First-principles data

crystal  space group  theory  remark  result  expt.
FePt2(103) surface  I4/mmm  r2SCAN  -  WF 5.15 eV  -
In7Sb24AsS48  Cm  r2SCAN+rVV10  -  ΔEf -0.31 eV per atom  -
Zn2TeO5(100) surface  C2/c  band alignment (HSE06, as a correction to r2SCAN+rVV10)  -  lowest energy barrier for charge injection from rutile-phase TiO2 with the HSE06 hybrid functional -0.19 eV; hole barrier Φh from rutile TiO2 at the HSE06 level 0.18 eV; CBO with respect to rutile TiO2 (HSE06, lowest-energy surface) -0.19 eV  -
ScWSi  P-62m  LDA  -  mean E_vac for a set of vacancies 2.42 eV  -
Y2SnSb  Cmcm  r2SCAN+rVV10  -  shear modulus G 38 GPa; modulus of elasticity in tension 95 GPa  -
O3-type sodium thiochromite  -  r2SCAN+rVV10  the magnetic order is undecided  largest site-resolved magnetic moment 2.81 μ_B; Js 0.50 T; energy of the lowest non-ferromagnetic order relative to the ferromagnetic state 0.0 meV per magnetic atom  ordered moment 3 μB (O3-type layered, rhombohedral, for Cr, quoted experimental value)
MgTi4N5(010) surface  Immm  RPBE  -  DFT (RPBE) adsorption energy for H* 0.31 eV  -
ordered CdSn0.5Ge0.5As0.125P1.875  P1  r2SCANh  -  ΔEf -0.18 eV per atom  -